Calculations on intermetallic Co2Cu3 (space group R-3m) (-1.5% biaxial strain parallel to (0001)) with DFT (PBEsol) yield a lattice strain perpendicular to the (0001) planes of 0.967 %. Calculations on the strontium iridium nickel oxide Sr2IrNiO6 (space group I4/m) (at p = 12 GPa) with DFT (PBE) (remark: doubtful) yield a DOS(EF) of 0.209 states/eV per atom and a spin polarisation near the Fermi level of 32.99 %. Calculations on Y2Sc3N5 (space group C2/m) (+1.6% uniaxial strain along [100], other dimensions held) with DFT (PBEsol) yield an average nearest-neighbour interatomic distance of 2.272 angstrom, a shortest N–X distance (X in the first shell) of 2.254 angstrom and a distance from N to its farthest first-shell neighbor of 2.414 angstrom. Calculations on rhombohedral germanium(II) telluride (under biaxial strain of +1.6% in the (11-20) plane, other dimensions fixed) with CHGNet 0.3.0 (machine-learned potential) (remark: without LO-TO splitting) yield a highest Γ-point phonon frequency of 69 cm^-1. As measured, unstrained GeTe (R3m) has a highest zone-centre phonon of 123 cm⁻¹ (Raman). With DFT (r2SCAN), we obtain for CrSBr (space group Pmmn) (remark: doubtful) a me* of 0.65 mₑ. Calculations on the molybdenum rhenium selenide MoReSe4 (space group P-6m2) with DFT (r2SCAN) (remark: doubtful: it includes the strain energy of another functional's geometry) yield a formation energy from the elements of -0.4 eV per atom. With MACE-MPA-0 (machine-learned potential), we obtain for Na2LiSbO4 (space group P-6m2) (+1% biaxial strain parallel to (0001)) (remark: without LO-TO splitting) a highest Γ-point phonon frequency of 782 cm^-1. With DFT (PBE), we obtain for Pb2TeS (space group P4/mmm) (+1.8% [110]/[001] shear strain) (remark: doubtful: the gap is so narrow that the bands may be crossed or inverted) a calculated electronic band gap of 0.1 eV.